At the r2SCAN level, CoPt2O6 (space group P-31m) shows a calculated band gap Eg of 0.50 eV.

Measurements on Ag3PS4 (Pmn21) find a band gap of 2.43 eV (powder, diffuse reflectance). According to HSE06, silver thiophosphate (Ag3PS4) (space group Pmn2_1) has a calculated band gap Eg of 2.33 eV.

According to HSE06, KTl3F6 (space group Fm-3m) has a calculated band gap Eg of 5.61 eV.

In experiments on YTaO4 (P2/c), the optical gap is 5.1 eV (at an unstated temperature, from absorption and luminescence, on a powder). According to DD-r2SCANH with spin-orbit coupling, M'-yttrium tantalate (space group P2/c) has a calculated band gap Eg of 6.63 eV.

Experimentally, PbO (P4/nmm) has a band gap of 1.94 eV (300 K, optical absorption). According to HSE06, PbO (space group Cmce) has a calculated band gap Eg of 3.06 eV.

At the HSE06 level, glaserite-type K3LuV2O8 shows a calculated band gap Eg of 5.00 eV.

At the HSE06 level, BaMgSiSe4 (space group Ama2) shows a calculated band gap Eg of 3.40 eV.

At the an optimally tuned hybrid with spin-orbit coupling level, thallium tetrachlorozincate (Tl2ZnCl4) (space group I-42m) shows a calculated band gap Eg of 3.86 eV.

Experimentally, CaMgZnN2 (alloy, P-3m1) has a band gap of 2.45 eV (300 K, band-to-band photoluminescence peak). According to r2SCAN, CaMgZnN2 (space group P2/m) has a calculated band gap Eg of 1.82 eV.

According to GW (G₀W₀@HSE06), Sr2(HF2)F5 (space group P-3m1) (start: HSE06) has a calculated band gap Eg of 7.65 eV.

As measured, NaSnP (P63mc) has a band gap of 0.95 eV (powder, diffuse reflectance). According to HSEsol, NaSnP (space group P63mc) has a calculated band gap Eg of 1.10 eV.

According to r2SCAN+rVV10, Fr2TeAt6 (space group Fm-3m) has a calculated band gap Eg of 0.78 eV.

According to r2SCAN+D4, NH4PCl4 (space group P-1) has a calculated band gap Eg of 4.05 eV.

According to DD-r2SCANH with spin-orbit coupling, BaPbTiO4 (space group P21) has a calculated band gap Eg of 4.95 eV.

According to HSE06, selenium oxybromide (SeOBr2) (space group Cm) has a calculated band gap Eg of 3.17 eV.

At the PBE level, CoAsO4 (space group P2_1/c) shows a calculated band gap Eg of 0.28 eV.

At the r2SCANh level, Cs3TaS4 (space group Pnma) shows a calculated band gap Eg of 3.94 eV.

At the HSE06 level, Li2Be(CO3)2 (space group P1) shows a calculated band gap Eg of 6.58 eV.

At the r2SCAN+U level, CrICl2 (space group C2/m) shows a calculated band gap Eg of 1.91 eV.

At the HSE06 level, Cs3P7 (space group R3c) shows a calculated band gap Eg of 2.97 eV.

In experiments on FeSi (P213), the band gap is 0.05 eV (B20 (ε)). At the PBE level, naquite (iron monosilicide) shows a calculated band gap Eg of 0.16 eV.

At the r2SCANh level, CuCr2Se3Cl (space group P4_1) shows a calculated band gap Eg of 1.22 eV.

At the HSE06 level, CsC6(N3) (space group Cmcm) shows a calculated band gap Eg of 0.00 eV.

Experiment gives BeO (P63mc) a band gap of 10.4 eV. At the PBE level, β-beryllium oxide shows a calculated band gap Eg of 7.08 eV.

According to DD-r2SCANH with spin-orbit coupling, Rb2SnO2F2 (space group I4/mmm) has a calculated band gap Eg of 4.88 eV.

At the r2SCAN+rVV10 level, K2AgAuCl6 (space group C2/m) shows a calculated band gap Eg of 0.42 eV.

In the lab, BaSrMo2O8 (alloy, I41/a) shows a band gap of 4.71 eV (nanostructure, UV-visible absorption). At the HSE06 level, BaSrMo2O8 (space group P-3m1) shows a calculated band gap Eg of 6.10 eV.

According to HSE06, Fr2ZrAs2 (space group Ibam) has a calculated band gap Eg of 1.12 eV.

At the r2SCAN level, MoNiAs (space group P-62m) shows a calculated band gap Eg of 0.00 eV.

According to r2SCAN, Cs2Rb2Al5F19 (space group P4/mmm) has a calculated band gap Eg of 6.65 eV.

According to HSE06 with spin-orbit coupling, LiAuSe (space group Cmme) has a calculated band gap Eg of 2.31 eV.

According to r2SCAN, Mg2PtSe4 (space group Imma) (spin-unpolarized) has a calculated band gap Eg of 0.00 eV.